Computed values

tetragonal Ge2SeTe (P4/mmm), at p = 1.5 GPa / r2SCAN / change in volume: -2.461 %
monoclinic PbHgAuSb2 (Cm) / PBEsol / mean distance from the Sb site to its first shell of neighbours: 2.837 Å
KCu4Se3 (P4/mmm) / PET-OMAD-S (machine-learned potential) / volume: 19 Å³ per atom
trigonal InCu2ScO4 (P-3m1) / PBEsol (remark: doubtful) / hole mass (harmonic mean over directions): 2.681 m_e
orthorhombic AlCuAgPt (Pmmm) / LDA / energy of formation: -0.4 eV per atom
cuprite (red copper oxide) / PBE (remark: without LO-TO splitting) / top optical phonon: 609 cm⁻¹ [experimental value: highest zone-centre phonon = 637 cm⁻¹ (Γ4- (Γ15-) mode)]
B2 iron monoaluminide, +1% equibiaxial strain in (110) / PBEsol / volume: 12 Å³ per atom [experimental value: unstrained FeAl (Pm-3m): volume = 12.32 Å³/atom (diffraction)]
tetragonal Ni3PdFe2Mn2 (P4mm), +1.5% uniaxial deformation along [001] / PBEsol / mean transverse strain: -0.719 %
tetragonal BiGeSbTe4 (I-4m2), in the unit cell of InGeSbTe4 / PBEsol / mean distance to the nearest neighbour: 2.927 Å / mean distance from the Bi site to its 6 nearest neighbours: 3.012 Å
antiperovskite Na3OCl, in the unit cell of Na3OBr / r2SCAN (remark: doubtful) / hole mass (harmonic mean over directions): 2.025 m_e
Ti3Mo3C4Si2 (P3m1), +0.8% biaxial strain in the (0001) plane / PBEsol / density of states within about 0.4 eV of the Fermi level: 0.494 states/eV per atom / energy relative to the unstrained cell: 1.272 meV/atom / mean in-plane stress, positive in tension: 2.650 GPa
orthorhombic Ga2PAs (Pmn21), -1% equibiaxial strain in (001) / LDA+SOC / mean electron mass: 0.06 electron masses
trigonal magnesium germanium diarsenide (P3m1) / PBEsol+D3 / density of states within about 0.2 eV of the Fermi level: 0.275 states/eV per atom / mean Fermi velocity: 2.918 10⁵ m/s
ferroelectric orthorhombic zirconium(IV) oxide, -1% equibiaxial strain in (001) / GW (G0W0 from PBE) / theoretical smallest direct gap: 5.447 eV [experimental value: unstrained ZrO2 (monoclinic, P21/c): smallest direct gap = 5.3 eV (electron energy loss spectroscopy)]
η-Sn4Au (Ccce), +1.5% equibiaxial strain in (010) / r2SCAN / volume: 26 Å³ per atom [experimental value: unstrained Sn4Au (Aea2): volume = 24.84 Å³/atom (diffraction)]
monoclinic NiPd (C2/m) / PBE / density of states within about 0.2 eV of the Fermi level: 1.554 states/eV per atom / mean Fermi velocity: 2.298 10⁵ m/s / spin polarisation near the Fermi level: -78.30 % / largest spin moment on one atom: 0.807 μB
WZ indium monophosphide / PBE / shear modulus (Hill average): 30.94 GPa / Young's modulus (Hill average): 79.10 GPa / elastic constant C11: 104.5 GPa / elastic constant C12: 42.27 GPa / elastic constant C13: 30.57 GPa [experimental value: InP (zincblende, F-43m): shear modulus = 36.5 GPa (isotropic polycrystal average), Young's modulus = 92 GPa (single crystal, 300 K, any direction within (111) plane, derived from measured elastic constants, ultrasound velocity)]
orthorhombic GeSiO4 (Cmmm), +3% uniaxial deformation along [010] / GW (G0W0 from PBEsol) / theoretical smallest direct gap: 4.786 eV
trigonal ZnCdTe2 (P3m1), -3% uniaxial deformation along [11-20] / PBE / hole mass (harmonic mean over directions): 0.172 m_e / energy relative to the unstrained cell: 4.507 meV/atom / uniaxial stress, positive in tension: -1.413 GPa
ScBi2SbSe2Te4, freestanding sheet, isotropic in-plane strain of +3% / HSE06 / theoretical band gap: 1.2 eV
BaSrHf2O6 (Amm2) / PBE (remark: doubtful) / volume: 14 Å³ per atom
rhombohedral V2BiTaLi4O12 (R3), +2.4% equibiaxial strain in (0001) / r2SCANh / theoretical smallest direct gap: 2.674 eV
monoclinic Nb5HfN6 (C2/m), +1.5% uniaxial deformation along [100] / PBE / lattice constant a: 16.48 Å / lattice constant b: 3.099 Å / lattice constant c: 5.485 Å / density: 9.099 g/cm³ / mean distance to the nearest neighbour: 2.200 Å / shortest distance from Hf to its first shell of neighbours: 2.168 Å
WCu (P4/nmm) / PBEsol / volume: 14 Å³ per atom
rhombohedral Mn2KAs2O8 (R-3) / PBE+U / lattice constant a: 5.123 Å / lattice constant c: 27.02 Å
monoclinic W4S5Se3 (Cm), (100) in-plane biaxial strain of +3%, no out-of-plane cell relaxation / GFN1-xTB (tight binding) / theoretical smallest direct gap: 1.649 eV
rhombohedral cadmium(II) carbonate (R-3c), in the unit cell of MnCO3 / PBE / shear modulus (Hill average): 35.90 GPa / Young's modulus (Hill average): 100.4 GPa / elastic constant C11: 269.9 GPa / elastic constant C12: 167.5 GPa / elastic constant C13: 145.5 GPa
trigonal Sn2CuCoNb2 (P3m1), ε = +4.5% along [1-100], all other strain components zero / PBE / density of states within about 0.2 eV of the Fermi level: 0.893 states/eV per atom / energy relative to the unstrained cell: 20.90 meV/atom / uniaxial stress, positive in tension: 7.800 GPa
monoclinic V2NbHfO8 (C2/m), (100) in-plane biaxial strain of +2.4%, no out-of-plane cell relaxation / RPBE / largest spin moment on one atom: 1.504 μB
AcH2 (Fm-3m), -0.75% uniaxial strain along [111] / r2SCAN / volume: 17 Å³ per atom
cubic Ga4Mn (Im-3m), (001) in-plane biaxial strain of +2.4%, no out-of-plane cell relaxation / PBEsol / largest spin moment on one atom: 1.172 μB / mean in-plane stress, positive in tension: 5.190 GPa [experimental value: unstrained Ga4Mn (cubic PtHg4 type, Im-3m): ordered moment = 0.8 μB (for Mn, 1.5 K, neutron powder diffraction)]
monoclinic GaGeSiO6 (P2) / MACE-MPA-0 (machine-learned potential) / volume: 17 Å³ per atom